Calculated properties

According to r2SCAN, Mg3ZnO4 (Pm-3m) has a cell parameter a of 4.223 Å.
According to PBEsol, Al substituting for Cd (Al_Cd) (next to 1 S and 3 Se) in Cd4S2SeTe (R3m) (6.25% Al) has a cell parameter a of 4.281 Å, a c lattice constant of 41.96 Å, an avg. dopant–NN distance (4 neighbors) of 2.416 Å and a relative change in volume per atom of -0.342 %.
According to r2SCAN, FePtNi6 (Fm-3m) has a cell parameter a of 7.150 Å.
According to r2SCAN, Ba substituting for K (Ba_K) in KO3Br (R3m) (25% Ba) (remark: doubtful) has a cell parameter a of 5.932 Å and a c lattice constant of 7.933 Å.
According to PBE, α-quartz silica (P3121) has a cell parameter a of 5.029 Å, a c lattice constant of 5.518 Å, a ρ_calc of 2.476 g/cm³, a mean nearest-neighbour distance of 1.625 Å and a closest atom–atom distance of 1.625 Å. Measurements on SiO2 (P3121) find a = 4.913, c = 5.405 Å (quartz, 298 K) and a density of 2.65 g/cm³ (β-quartz (low-temperature form, trigonal), 293 K).
At the PBE level, Ge substituting for P (Ge_P) in InGaP2 (R-3m) (1 in 14) shows a cell parameter a of 3.850 Å, a c lattice constant of 18.70 Å, an avg. dopant–NN distance (6 neighbors) of 2.690 Å and a relative change in volume per atom of 4.487 %.
According to PBEsol, Ge5Si5C2 (Pm) has a cell parameter a of 6.389 Å, a b of 3.650 Å and a c lattice constant of 9.172 Å.
At the PBEsol level, platinum shows a cell parameter a of 3.916 Å, a ρ_calc of 21.57 g/cm³, a mean nearest-neighbour distance of 2.769 Å and a closest atom–atom distance of 2.769 Å. Experiment gives it a = 3.924 Å (fcc) and a density of 21.45 g/cm³ (native platinum).
At the r2SCAN level, As substituting for Te (As_Te) in zinc telluride (1 in 16) shows a cell parameter a of 6.077 Å, an avg. dopant–NN distance (4 neighbors) of 2.408 Å and a relative change in volume per atom of -1.801 %.
At the PBE level, scandium monosulfide (Immm) shows a cell parameter a of 3.691 Å, a b of 3.695 Å, a c lattice constant of 5.218 Å, a ρ_calc of 3.593 g/cm³, a mean nearest-neighbour distance of 2.609 Å and a mean bond length at the S site for 6-fold coordination of 2.611 Å. Experimentally, ScS (NaCl type, Fm-3m) has a density of 3.66 g/cm³ (298 K).
At the PBE level, HfZrCN (R3m) (under +2% of biaxial strain in the (0001) plane) shows a cell parameter a of 3.335 Å and a c lattice constant of 15.85 Å.
At the PBE+D3(BJ) level, VTaSe4 (P-6m2) shows a cell parameter a of 3.375 Å and a c lattice constant of 12.08 Å.
According to r2SCAN+D3(BJ), Sb substituting for Te (Sb_Te) (next to 1 Hf and 2 Ti) in HfTiSe2Te2 (Pm) (1 in 8) has a cell parameter a of 6.472 Å, a b of 3.739 Å, a c lattice constant of 6.457 Å, an avg. dopant–NN distance (3 neighbors) of 2.855 Å and a relative change in volume per atom of -0.708 %.
At the PBE level, Cd substituting for Na (Cd_Na) (14-fold site) in NaHg (Cmcm) (12.5% Cd) shows a cell parameter a of 7.171 Å, a b of 10.87 Å, a c lattice constant of 5.326 Å, an avg. dopant–NN distance (14 neighbors) of 3.436 Å and a relative change in volume per atom of -2.292 %.
According to PBE, BaHgO2 (R-3m) has a cell parameter a of 4.192 Å, a c lattice constant of 19.51 Å, a ρ_calc of 6.209 g/cm³, a mean nearest-neighbour distance of 2.170 Å and a closest atom–atom distance of 1.983 Å. Experiment gives it a = 4.099, c = 19.355 Å (powder, diffraction).
According to PBEsol, TiNbMo2 (Imm2) has a cell parameter a of 3.156 Å, a b of 4.422 Å, a c lattice constant of 9.099 Å, a ρ_calc of 8.699 g/cm³, a mean nearest-neighbour distance of 2.692 Å and a closest atom–atom distance of 2.664 Å.
At the PBEsol level, Ti substituting for Cr (Ti_Cr) in CrFeO3 (R32) (1 in 8) shows a cell parameter a of 4.952 Å, a c lattice constant of 13.55 Å, an avg. dopant–NN distance (6 neighbors) of 1.983 Å and a relative change in volume per atom of 0.827 %.
According to PBEsol, dicalcium cuprate (Immm) has a cell parameter a of 3.228 Å, a b of 3.780 Å, a c lattice constant of 12.01 Å, a ρ_calc of 4.346 g/cm³, a mean nearest-neighbour distance of 2.034 Å and a closest atom–atom distance of 1.890 Å. As measured, Ca2CuO3 (Immm) has a = 3.259, b = 3.779, c = 12.239 Å (diffraction, on the paper's own axes) and a density of 4.21 g/cm³ (single crystal, X-ray density).
According to PBE, P substituting for Si (P_Si) (site 4 of 4) in SnGe7Si4 (Cm) (12.5% P) has a cell parameter a of 14.98 Å, a b of 4.101 Å, a c lattice constant of 9.579 Å, an avg. dopant–NN distance (4 neighbors) of 2.450 Å and a relative change in volume per atom of 0.067 %.
At the PBEsol level, N substituting for O (N_O) (site 3 of 6) in Hf3ZrO8 (Pmm2) (12.5% N) shows a cell parameter a of 3.571 Å, a b of 7.310 Å, a c lattice constant of 5.106 Å, an avg. dopant–NN distance (2 neighbors) of 2.103 Å and a relative change in volume per atom of 1.085 %.
According to LDA, lutetium nitride (Fm-3m) has a cell parameter a of 4.662 Å, a ρ_calc of 12.38 g/cm³, a mean nearest-neighbour distance of 2.331 Å and a mean bond length at the Lu site for 6-fold coordination of 2.331 Å. Experimentally, it has a = 4.766 Å (rock-salt) and a density of 11.59 g/cm³ (NaCl type).
At the PBEsol level, N substituting for C (N_C) (next to 6 Hf) in Al4Hf2C5 (R-3m) (20% N) shows a cell parameter a of 3.291 Å, a c lattice constant of 40.48 Å, an avg. dopant–NN distance (6 neighbors) of 2.295 Å and a relative change in volume per atom of -1.565 %.
At the PBE level, Bi substituting for Si (Bi_Si) (site 3 of 6) in SiGe (Pm) (1 in 12) shows a cell parameter a of 6.983 Å, a b of 4.032 Å, a c lattice constant of 9.809 Å, an avg. dopant–NN distance (4 neighbors) of 2.684 Å and a relative change in volume per atom of 4.209 %.
At the PBE level, Pt5PdSi3 (C2) shows a cell parameter a of 12.77 Å, a b of 5.620 Å, a c lattice constant of 4.100 Å, a ρ_calc of 13.65 g/cm³, a mean nearest-neighbour distance of 2.483 Å and a β angle of the conventional unit cell of 105.3 deg.